formula, symmetry, case, method, remark, result, observed
Mg2ZnHgSeTe3, Aem2, -, mBJ, -, hole effective mass (harmonic mean over directions) 0.379 mₑ, -
tetragonal TiHf2C3, "I4/mmm, tetragonal", -, PBEsol, -, heat of formation -0.93 eV per atom, -
monoclinic Cu2Na2TeO6, "C2/m, monoclinic", "substitutional nitrogen impurity at the oxygen site (4-fold site), 1 in every 24 substituted", r2SCAN, -, lattice constant a 5.785 Å; b 8.644 Å; unit-cell edge length c 5.959 Å; average nearest-neighbor distance at the 2-coordinate dopant site 1.928 Å; relative change in volume per atom 0.366 %, -
trigonal ordered Cd0.5Hg0.5S, "P3m1, trigonal", "(11-20) surface plane, slab thickness = 4.2 Å", PW91, -, electron affinity χ 3.92 eV, -
monoclinic Ge2BiSbTe5, "Cm, monoclinic", -, r2SCAN, "doubtful: the k-mesh, or the interpolation on it, may be too coarse", mixing energy relative to Ge2Sb2Te5 and Ge2Bi2Te5 in the Cm structure 3.480 meV atom⁻¹, -
trigonal Mo2Nb3TiC3, "P3m1, trigonal", "substitutional vanadium impurity at the titanium site, 1 in every 4 substituted", LDA, -, density of states within about 0.4 eV of the Fermi energy 0.519 states/eV per atom, -
rhombohedral AlP, "R-3m, rhombohedral", "(0001) surface plane, slab thickness = 6.6 Å", revTPSS, -, electron affinity χ 3.20 eV, -
triclinic PbC2O4, "P-1, triclinic", "freestanding sheet, 2 layers thick", rev-vdW-DF2, -, energy of cleavage 0.56 J m⁻², -
zuktamrurite (FeP2), -, "neutral vacant iron site, P-rich limit, 24-atom supercell", PET-OMat-S (machine-learned potential), -, energy of formation 1.97 eV, -
rhombohedral CdSnSeTe, "R3m, rhombohedral", "(11-20) surface plane, slab thickness = 8.7 Å", PBE, -, avg. NN distance rNN 2.717 Å; film thickness t from the outermost nuclear positions 7.689 Å; minimum nearest-neighbour distance 2.630 Å, -
rhombohedral ordered Sr0.5Ca0.5S0.5Te0.5, "R3m, rhombohedral", "neutral antisite sulfur on the tellurium sublattice, 28-atom simulation cell", PBE, -, average outward relaxation of the first-neighbor shell around the defect -0.165 Å; maximum atomic displacement in the host lattice 0.199 Å, -
triclinic TiMnSe3, "P1, triclinic", "neutral vacant titanium site, 30-atom simulation cell", rVV10, -, density of states within about 0.4 eV of the Fermi energy 0.523 states/eV per atom; spin polarization around the Fermi energy -3.03 %; cell spin magnetic moment 0.726 μB; highest spin magnetic moment among all atomic sites 3.601 μB, -
wurtzite ZnSe, "P6_3mc, hexagonal", "substitutional nitrogen impurity at the selenium site, 1 in every 18 substituted", PBEsol, -, lattice constant a 3.923 Å; unit-cell edge length c 6.455 Å; average nearest-neighbor distance at the 4-coordinate dopant site 1.951 Å; relative change in volume per atom -3.603 %, -
trigonal SnSi2Ge3, "P3m1, trigonal", -, MACE-MPA-0 (machine-learned potential), -, VRH shear modulus G 29.99 GPa; Hill-averaged Young's modulus 78.04 GPa; elastic tensor component C11 107.3 GPa; elastic tensor component C12 44.18 GPa; elastic tensor component C13 42.29 GPa; elastic tensor component C33 117.4 GPa, -
Li3YBi2, P-3m1, "(10-10) surface, 4.0 Å film", PBE, -, workfunction 3.35 eV, -
hexagonal ordered InGa0.5Al0.5O3, "P-6m2, hexagonal", "neutral vacant oxygen site (next to 3 Al), 30-atom cell, chemical potentials of the pure elements", revPBE, doubtful: it includes the strain energy of another functional's geometry, energy of formation 5.78 eV, -
trigonal Al3As2Sb, "P3m1, trigonal", -, HSE06, -, calculated energy band gap 1.43 eV, -
monoclinic SnGeSiN4, "Cc, monoclinic", "substitutional niobium impurity at the tin site, 1 in every 4 substituted", PBE, doubtful: it includes the strain energy of another functional's geometry, energy of substitution -1.78 eV, -
β-Si3N4, P63/m, "(0001) surface, 7.3 Å film", PW91, -, valence band maximum below the vacuum level 5.82 eV, -
Ni2PAs, C2/m, "(010) surface, 5.2 Å film", r2SCAN, -, workfunction 5.00 eV, -
monoclinic Al2ZnMg2Si3N8, "Pm, monoclinic", -, SevenNet-l3i5 (machine-learned potential), -, K0 175 GPa, -
rutile GeO2, P42/mnm, "(100) surface, 6.7 Å film", HSE06@PBE, -, calculated energy band gap 3.80 eV, "bulk GeO2 (rutile, P42/mnm): band gap = 4.68 eV"
Ca2WMoO8, C2, "N substituting for O (site 1 of 4), 6.25% N", PBE0@PBE, doubtful, calculated largest spacing between adjacent energy levels near the Fermi level 2.827 eV, -
wurtzite ZnS, P63mc, -, r2SCAN, -, V/N 19.6 Å³ per atom, volume = 19.81 Å³/atom (diffraction)